Calculated properties

At the DFT (PBE) level, diamond-cubic germanium (space group Fd-3m) (remark: without LO-TO splitting) shows a highest phonon wavenumber at q = 0 (without LO–TO splitting) of 277 cm-1. When Ge (Fd-3m) is measured, the highest zone-centre phonon is 301 cm⁻¹ (diamond type, Raman scattering).

At the PET-OMAD-S (machine-learned potential) level, YSc2BN4 (space group I4/mmm) (remark: without LO-TO splitting) shows a highest phonon wavenumber at q = 0 (without LO–TO splitting) of 877 cm-1.

At the r2SCAN meta-GGA level, B2 MgSc (space group Pm-3m) (remark: without LO-TO splitting) shows a highest phonon wavenumber at q = 0 (without LO–TO splitting) of 268 cm-1.

At the SevenNet-0 (machine-learned potential) level, Ni<sub>2</sub>PtMn (space group Pmm2) (remark: without LO-TO splitting) shows a highest phonon wavenumber at q = 0 (without LO–TO splitting) of 245 cm-1.

At the PBE+D4 level, KLiSe (space group P4/nmm) (remark: without LO-TO splitting) shows a highest phonon wavenumber at q = 0 (without LO–TO splitting) of 370 cm-1.

At the DFT (PBEsol) level, wurtzite zinc telluride (uniaxial [0001] strain of -1%) (remark: without LO-TO splitting) shows a highest phonon wavenumber at q = 0 (without LO–TO splitting) of 188 cm-1. When unstrained ZnTe (F-43m) is measured, the highest zone-centre phonon is 176.8 cm⁻¹ (inelastic neutron scattering at room temperature).

At the DFT (PBEsol) level, YLuAl2O6 (space group P-3m1) (-3.6% biaxial strain in the (0001) plane, other dimensions held) (remark: without LO-TO splitting) shows a highest phonon wavenumber at q = 0 (without LO–TO splitting) of 890 cm-1.

According to DFT (PBEsol), BaHF (barium hydride fluoride) (space group F-43m) (same cell size and shape as SrHF) (remark: without LO-TO splitting) has a highest phonon wavenumber at q = 0 (without LO–TO splitting) of 949 cm-1.

At the DFT (PBEsol) level, Sc3AlN4 (space group Pmmm) (-0.75% biaxial strain in the (100) plane) (remark: without LO-TO splitting) shows a highest phonon wavenumber at q = 0 (without LO–TO splitting) of 685 cm-1.

At the MACE-MPA-0 (machine-learned potential) level, Mg2ZrTiO6 (space group I4/m) (remark: without LO-TO splitting) shows a highest phonon wavenumber at q = 0 (without LO–TO splitting) of 885 cm-1.

According to DFT (PBEsol), MgZnTe2 (space group P3m1) (remark: without LO-TO splitting) has a highest phonon wavenumber at q = 0 (without LO–TO splitting) of 262 cm-1.

According to EAM (force field), Al<sub>2</sub>TaTi (space group Pmmm) (pressure: 6 GPa) (remark: doubtful: it relaxed to a cell whose proportions differ from the given one's by over 8%; without LO-TO splitting) has a highest phonon wavenumber at q = 0 (without LO–TO splitting) of 298 cm-1.

At the DFT-LDA level, LaSe (lanthanum monoselenide) (space group Fm-3m) (same cell size and shape as LaS) (remark: without LO-TO splitting) shows a highest phonon wavenumber at q = 0 (without LO–TO splitting) of 231 cm-1.

At the PET-OMat-S (machine-learned potential) level, Ag2SeP (space group R-3m) (remark: without LO-TO splitting) shows a highest phonon wavenumber at q = 0 (without LO–TO splitting) of 208 cm-1.

According to PBE+D3(BJ), YOI (space group P4/nmm) (remark: without LO-TO splitting) has a highest phonon wavenumber at q = 0 (without LO–TO splitting) of 507 cm-1.

At the SevenNet-l3i5 (machine-learned potential) level, ordered Ga<sub>0.5</sub>Al<sub>0.5</sub>P (space group P-4m2) (remark: without LO-TO splitting) shows a highest phonon wavenumber at q = 0 (without LO–TO splitting) of 393 cm-1.